HSE06+D3(BJ) run on C4H11NO2 (space group P21/c) finished: volume = 7.5 Å³/atom; vs measured: volume = 7.95 Å³/atom (200 K, diffraction)
PET-OMat-S (machine-learned potential) run on CrIr7 (space group Fm-3m) finished: shear modulus (Hill average) = 205.1 GPa, Young's modulus (Hill average) = 504.4 GPa, elastic constant C11 = 514.3 GPa, elastic constant C12 = 209.4 GPa, elastic constant C44 = 250.1 GPa, Poisson's ratio (Hill average) = 0.230
r²SCAN-L run on Pd3GeSe5 (space group R3) finished: volume = 20.6 Å³/atom
mBEEF run on Zr6N6TeS2 (space group P-31m) finished: energy of formation = -1.76 eV/atom